Cl2Zn (#33) | PBE+D3(BJ) | unit cell dimension a: 6.405 Å | cell length b: 7.554 Å | cell parameter along the c axis: 6.103 Å | ρ: 3.066 g/cm3 | mean nearest-neighbour distance: 2.284 Å | minimum nearest-neighbour distance for Zn: 2.284 Å [measured: a = 6.443, b = 7.693, c = 6.125 Å (X-ray diffraction, on the paper's own axes), density = 2.98 g/cm³ (δ, calculated from lattice parameters)]
ordered Ga0.75Al0.25P0.25As0.75 (#8), +2.4% equibiaxial strain in (010), other strain components zero | PBEsol+D3 | calculated smallest direct gap: 0.624 eV
LuNi2 Laves phase, uniaxially strained by +1.6% along [001] | PBE | ρ: 10.87 g/cm3 | mean nearest-neighbour distance: 2.636 Å | minimum first-shell distance around Lu: 2.926 Å | longest Lu–neighbour distance in the first coordination sphere: 3.073 Å | mean strain normal to the load axis: -0.547 %
BiCa2O6Ta (#25) | rev-vdW-DF2 | electron band mass: 2.32 m₀
ordered In0.375Ga0.375Al0.25N (#8), -3% (100) biaxial strain | GFN1-xTB (tight binding) | energy difference ΔE with respect to the unstrained lattice: 14.50 meV/atom | mean biaxial stress (tension positive): -5.620 GPa
zincblende AlP (#216), same cell size and shape as GaP | HSE06@PBE | calculated energy band gap: 2.35 eV [measured: unstrained AlP (F-43m): band gap = 2.43 eV]
α-quartz O2Si (#152) | GW (G0W0@PBEsol) | calculated smallest direct gap: 8.944 eV [measured: O2Si (P42/mnm): optical gap = 8.75 eV (single crystal, 290 K, optical absorption threshold)]
Co5Ni (P2/m), +1.5% biaxial strain in the (001) plane, other dimensions held | EAM (force field) | energy difference ΔE with respect to the unstrained lattice: 7.820 meV/atom | mean biaxial stress (tension positive): 7.176 GPa
ordered Mg0.25Cd0.5Zn0.25S (#156) | PBEsol | ρ: 4.031 g/cm3 | mean nearest-neighbour distance: 2.421 Å | unit cell dimension a: 4.003 Å | cell parameter along the c axis: 13.14 Å | average distance from the S site to its 4 nearest neighbors: 2.458 Å
Fe2MnNi5Pt4 (#99), uniaxially strained by +3% along [001] | PBEsol | mean strain normal to the load axis: -0.959 %
As4La2Mn7 (#31) | PBE | max. atomic spin moment ms: 2.940 μB
Sn3HfF10 (Pmmm) | PBE | electron band mass: 0.43 m₀
rhombohedral KNbO3 (R3m), +2% biaxial strain in the (0001) plane | CHGNet 0.3.0 (machine-learned potential) | energy difference ΔE with respect to the unstrained lattice: 6.301 meV/atom | mean biaxial stress (tension positive): 3.538 GPa
zincblende SSn | PW91 (remark: doubtful: it includes the strain energy of another functional's geometry) | energy relative to the Pnma phase: 270.1 meV/atom
Ge2SbScSe5 (#156) | rVV10 | volume per atom: 25.1 Å3/atom
La2O9Si3 (#176) | revTPSS (remark: doubtful: it includes the strain energy of another functional's geometry) | formation energy per atom: -3.11 eV/atom
ZrTiI8 (C2), -1.5% biaxial strain in the (100) plane | LDA | energy difference ΔE with respect to the unstrained lattice: 2.398 meV/atom | mean biaxial stress (tension positive): -0.675 GPa
TaNbP2 (Imm2), +1% uniaxial strain along [010], other dimensions held | MACE-MPA-0 (machine-learned potential) | energy difference ΔE with respect to the unstrained lattice: 1.734 meV/atom | uniaxial stress (+ tensile, − compressive): 3.540 GPa
Th2Tl (#140) | PBEsol (remark: without LO-TO splitting) | highest Γ-point phonon frequency: 136 cm⁻¹
Sc2Ga2AlN5 (I4mm) | PBE | unit cell dimension a: 3.112 Å | cell parameter along the c axis: 21.33 Å | ρ: 5.246 g/cm3 | mean nearest-neighbour distance: 2.069 Å
Ga5InN6 (#8), +4.5% equibiaxial strain in (001), other strain components zero | LDA | calculated smallest direct gap: 0.726 eV
RbK2Mn2F7 (I4/mmm), +1% biaxial strain in the (001) plane | PBE (remark: not the ground state) | out-of-plane strain ε⊥ for the (001) orientation: -0.809 %
3C-CSi (#216), uniaxially strained by +1.2% along [001] | GFN1-xTB (tight binding) | lowest optical phonon frequency at Γ (imaginary shown as negative): 681.0 cm⁻¹
Al2H8Mg, 2D form | LDA | valence band maximum below the vacuum level: 7.84 eV